PBE+D3(BJ) predicts that 2H-tin disulfide has an average volume per atom of 22 Å3/atom. DFT-r2SCAN predicts that Co2PtSi6(10-10) surface (P-3m1, No. 164) (6.6 Å film) (remark: doubtful: it includes the strain energy of another functional's geometry) has a surface energy γ of 1.8 J m-2. DFT-r2SCAN gives ordered Ta0.5Nb1.5VC3 (C2/m, No. 12) (remark: doubtful: it includes the strain energy of another functional's geometry) an E_form of -0.6 eV/atom. DFT (LDA) gives InGa4AlSb6 (Pm, No. 6) an average volume per atom of 29 Å3/atom. DFT-PBE gives TiZnRh2 (P4/mmm) an average volume per atom of 14 Å3/atom. DFT-PBE gives the Vac_Ti⁰ defect (5-fold site) in ordered Ba0.5Sr0.5TiO3 (P4mm, No. 99) (30-atom cell) a mean outward relaxation of the nearest neighbours around the defect of 0.161 Å and a largest displacement magnitude among host-lattice atoms of 0.252 Å. r2SCAN+rVV10 predicts that ordered InSe0.75S0.25 (R3m, No. 160) has an electron effective mass m* of 0.12 m_0. DFT-PBEsol predicts that SnSi2Ge3 (P3m1) has a second-order elastic constant C44 of 39.81 GPa. PW91 gives a (100)-oriented film of molybdenum dioxide (MoO2) (about 9 Å thick) a DOS within ~0.2 eV of EF of 0.722 states/eV per atom, an electron spin polarization in an energy window around EF of -10.61 % and a largest atomic spin magnetic moment of 1.407 μ_B. When SrTiO3 (Pm-3m) is measured, the band gap is 3.2 eV (powder, photoelectrochemical photocurrent spectrum). B3LYP gives cubic SrTiO3 (Pm-3m) a calculated band gap of 3.7 eV. DFT-r2SCAN gives ordered AgAsS1.5Te0.5Se (Cm, No. 8) (remark: doubtful) an electron effective mass m* of 0.18 m_0. DFT-r2SCAN gives manganese dioxide (MnO2) (P4_2nm, No. 102) an a-axis length of 4.391 Å and a c of 2.863 Å. DFT-r2SCAN predicts that ordered W0.5Mo0.5N(10-10) surface (P-3m1, No. 164) (7.3 Å film) has a work function of 4.5 eV. DFT-PBEsol gives a (110)-oriented film of lithium (Li) (about 11 Å thick) a work function of 3.0 eV. DFT-PBEsol gives a 2D slab of BiSbI6 (remark: doubtful: the cell and its end members may not have kept one structure) an enthalpy of mixing from the two-dimensional end members BiI3 and SbI3 of the same structure type of 0.392 meV/atom. rev-vdW-DF2 predicts that a 2D slab of ordered W0.5Mo0.5S0.5Te1.5 (Pmc2_1, No. 26) (1 layer) has a mean distance to the closest neighbouring atom of 2.573 Å, a thickness excluding van der Waals radii of 3.772 Å, an a-axis length of 3.434 Å and a unit cell dimension b of 5.935 Å.